First-principles data

At the DFT-PBE level, zinc telluride (ZnTe) (No. 216) (+1% biaxial strain in the (001) plane) (remark: without LO-TO splitting) shows a maximum zone-center phonon frequency (no LO-TO splitting) of 165 cm^-1. When unstrained ZnTe (zinc blende, F-43m) is measured, the highest zone-centre phonon is 177 cm⁻¹ (single crystal, 300 K, off-resonance Raman). At the DFT-PBE level, alpha-NaS shows a computed energy gap of 0.84 eV. At the DFT-PBEsol level, magnesium oxide (MgO) (No. 136) (on the lattice of ZnO) shows a softest optical mode frequency at q = 0 (negative if unstable) of 102.0 cm^-1. At the DFT-PBEsol level, Ga3AsSb2 (I-4m2) (on the lattice of Al3AsSb2) shows a computed energy gap of 0.00 eV. According to r2SCAN+rVV10, rocksalt SnSe (No. 225) has a maximum zone-centre vibrational frequency of the computational cell of 81.99 cm^-1. According to DFT-r2SCAN, NaCl-type ScS has a bulk modulus of 107 GPa. At the DFT-PBEsol level, lithium silver copper selenide (LiAg2CuSe2) (No. 187) shows a computed energy gap of 0.00 eV. According to DFT-PBEsol, magnesium zinc oxide (Mg2Zn3O5) (No. 44) (-4.5% uniaxial strain along [100]) has a first-shell O bond distance (max.) of 1.975 Å and an average Poisson strain of 1.570 %.